{"formula": "KTlZnBr4", "sg": "P21/m", "xc": "r2SCAN+rVV10", "volume [Å³/atom]": 31.9}
{"formula": "Na2PdS2O8", "sg": "P-1, triclinic", "xc": "DFT (r2SCAN)", "volume [Å³/atom]": 13.6}
{"formula": "ZrO2", "sg": "Pnma, orthorhombic", "xc": "DFT (r2SCAN)", "volume [Å³/atom]": 11.8, "experiment": "ZrO2 (P21/c): volume 11.73 Å³/atom (298 K, diffraction)"}
{"formula": "PtSbS4", "sg": "C2/m, monoclinic", "xc": "r2SCAN+rVV10", "volume [Å³/atom]": 21.2}
{"formula": "PbNiS2O8", "sg": "C2/m, monoclinic", "xc": "r2SCAN+U", "volume [Å³/atom]": 13.0}
{"formula": "Ag3Mg2Sc3", "sg": "Immm, orthorhombic", "xc": "DFT (r2SCAN)", "volume [Å³/atom]": 20.5}
{"formula": "In2Sn3Bi2", "sg": "Pnnm", "xc": "r2SCAN+rVV10", "volume [Å³/atom]": 28.6}
{"formula": "LiTlPo", "sg": "P4/nmm", "xc": "r2SCAN+rVV10", "volume [Å³/atom]": 29.7}